At the r2SCAN level, InSc$_{3}$N$_{4}$ (P4/mmm) shows a computed E$_{g}$ of 0.73 eV.
At the HSE06@PBE level, high tridymite (silicon dioxide) shows a computed E$_{g}$ of 7.17 eV. In experiments on SiO2 (phase not stated), the band gap is 8.8 eV (approximate value).
According to GW (G₀W₀@PBE), β-NaS (P63/mmc) (-1% uniaxial strain along [0001]) has a computed E$_{g}$ of 2.92 eV.
According to LDA, Ge$_{4}$SSe$_{2}$Te (Pm) has a computed E$_{g}$ of 0.61 eV.
At the MS2 level, LaSr (Pm$\bar{3}$m) shows a computed E$_{g}$ of 0.00 eV.
According to HSE06@PBE, Zr$_{2}$HfO$_{6}$ (P$\bar{3}$m1) has a computed E$_{g}$ of 5.47 eV.
According to LDA, Al$_{3}$GaP$_{3}$As (R3m) (+2.4% uniaxial strain along [0001]) has a computed E$_{g}$ of 1.12 eV.
According to PBE, AgW$_{4}$Ta$_{3}$ (Pm) (+1% uniaxial strain along [010]) has a computed E$_{g}$ of 0.00 eV.
According to HSE06, InSc$_{2}$Ga$_{3}$N$_{6}$ (P3m1) has a computed E$_{g}$ of 1.81 eV.
At the PBE0@PBE level, monoclinic Ga2S3 (Cc) (remark: doubtful) shows a computed E$_{g}$ of 3.46 eV. In experiments on it, the band gap is 3.2 eV.
According to PBE, Au2GeP2 (Cmcm) has a computed E$_{g}$ of 0.00 eV.
According to HSE06+D3(BJ), GeHfO$_{4}$ (P$\bar{6}$m2) has a computed E$_{g}$ of 6.08 eV.
At the HSE06@PBE level, 1T-HfS2 (P-3m1) (+1% uniaxial strain along [1-100]) shows a computed E$_{g}$ of 1.73 eV. Experiment gives unstrained HfS2 (P-3m1) a band gap of 1.9 eV.
At the MS2 level, TiNbC2 (P4/mmm) shows a computed E$_{g}$ of 0.00 eV.
At the PBEsol level, PtCo$_{5}$Ti$_{4}$ (P4/mmm) (+3% biaxial strain in the (001) plane, other dimensions held) shows a computed E$_{g}$ of 0.00 eV.
According to HSE06@PBE, Ga$_{4}$In$_{2}$P$_{5}$As (Cm) has a computed E$_{g}$ of 1.32 eV.
According to LDA, AlGa$_{2}$N$_{3}$ (P3m1) has a computed E$_{g}$ of 2.32 eV. Experiment gives AlGa2N3 (alloy, P63mc) a band gap of 4.09 eV (film, photoluminescence peak).
According to WC, Ni$_{3}$CoTi$_{4}$Si$_{4}$ (Pm) has a computed E$_{g}$ of 0.00 eV.
According to PBE0, CdZnTe$_{2}$ (P$\bar{4}$m2) (+3.6% biaxial strain in the (001) plane, other dimensions held) has a computed E$_{g}$ of 2.35 eV.
At the r2SCAN level, TaVO5 (Pm) shows a computed E$_{g}$ of 1.05 eV.
According to PW91, cubic strontium ferrate(IV) (on the lattice of BaFeO3) has a computed E$_{g}$ of 0.00 eV. Measurements on SrFeO3 (Pm-3m) find a band gap of 0.0 eV (film, ellipsometry).
According to PBE0@PBE, InSrRbP$_{2}$ (P$\bar{4}$m2) has a computed E$_{g}$ of 1.79 eV.
At the HSE06@PBE level, ZrHfSr$_{2}$O$_{6}$ (P4/m) shows a computed E$_{g}$ of 5.28 eV.
According to PBEsol, YGe2TaO6 (P4/mmm) has a computed E$_{g}$ of 0.57 eV.